According to HSE06, Au3NbTe4 (P-43m) has a theoretical E_g of 1.51 eV.
At the PBE0 level, CdSnS2 (P6_3mc) shows a theoretical E_g of 2.07 eV.
At the HSE06 level, KNa2POS3 (Cm) ((001) in-plane biaxial strain of +1.5%) shows a theoretical E_g of 4.28 eV.
At the r2SCAN level, ZnTi2Mo (P4/mmm) shows a theoretical E_g of 0.00 eV.
According to optB88-vdW, ReWCr10 (C2/m) has a theoretical E_g of 0.00 eV.
According to HSE06, Rb3RhH6 (Fm-3m) (under uniaxial strain of -0.8% in the [110] direction) has a theoretical E_g of 4.59 eV.
Measurements on unstrained SnS2 (4-layer polytype, P63mc) find a band gap of 2.22 eV (optical absorption). According to GW (G0W0@PBE), 4H-tin(IV) sulfide (P6_3mc) ((0001)-plane biaxial strain: +4.5%, cell clamped out of plane) has a theoretical E_g of 1.83 eV.
According to HSE06+D3(BJ), Ga4TeSe2S (Pm) has a theoretical E_g of 1.43 eV.
According to r²SCANh, AuSbO4 (C2/c) has a theoretical E_g of 3.23 eV.
According to N12, NaRhSSe (R3m) has a theoretical E_g of 0.71 eV.
At the HSE06 level, Sc2GaAlN4 (P2/m) (under uniaxial strain of +2% in the [100] direction) shows a theoretical E_g of 2.30 eV.
According to HSE06, HfRu2As2 (I4/mmm) has a theoretical E_g of 0.00 eV.
At the vdW-DF3-opt2 level, MgScPt (P2_1/m) shows a theoretical E_g of 0.00 eV.
At the TM level, MgZrTeO6 (P312) shows a theoretical E_g of 2.45 eV.
At the r2SCAN level, Mg2Sn2SSe3 (Pmm2) shows a theoretical E_g of 0.82 eV.
At the GW (G0W0@r²SCAN) level, TaRuAs (F-43m) shows a theoretical E_g of 0.86 eV.